[revPBE] PtPdSe4 (#14), +0.8% strain applied along the [001] axis (remark: doubtful: the gap is so narrow that the bands may be crossed or inverted): calculated smallest direct gap = 0.427 eV
[HSEsol] HfZrS2Se2 (#164), (0001) biaxial strain, ε = -2% (remark: doubtful: the step to a band edge, which was taken from another method's bands, may not hold here): calculated smallest direct gap = 1.524 eV
[HSE06@PBE] SnSiO4 (#166), cell parameters taken from GeSiO4: calculated smallest direct gap = 5.933 eV
[PBEsol] Y3AlIn2N6 (#157): calculated smallest direct gap = 0.960 eV
[HSE06] diamond cubic Si (Fd-3m): calculated smallest direct gap = 3.342 eV; vs measured: smallest direct gap = 3.48 eV
[LDA] PbZnO2 (#129), +3% biaxial strain in (001), no Poisson relaxation: calculated smallest direct gap = 0.666 eV
[PBE0@PBE] WSeTe, atomically thin sheet, in-plane strain: -2%, biaxial: calculated smallest direct gap = 3.013 eV
[HSE06@PBE] cubic Sr2ZnMoO6, (110) biaxial strain, ε = -3%: calculated smallest direct gap = 4.121 eV
[TPSS] Y2GeSiO7 (Pm), +1% biaxial strain in the (001) plane: calculated smallest direct gap = 4.362 eV
[vdW-DF-cx] ferroelectric orthorhombic ZrO2, (001) biaxial strain, ε = +1%: calculated smallest direct gap = 3.992 eV; vs measured: unstrained ZrO2 (monoclinic, P21/c): smallest direct gap = 5.3 eV (electron energy loss spectroscopy)
[PBE] Mg3SeTe2 (P3m1), +1% biaxial strain in the (0001) plane, other dimensions held: calculated smallest direct gap = 1.892 eV
[GW (G0W0@PBE)] 2H-SiC: calculated smallest direct gap = 4.945 eV; vs measured: SiC (3C, F-43m): smallest direct gap = 6.0 eV (298 K)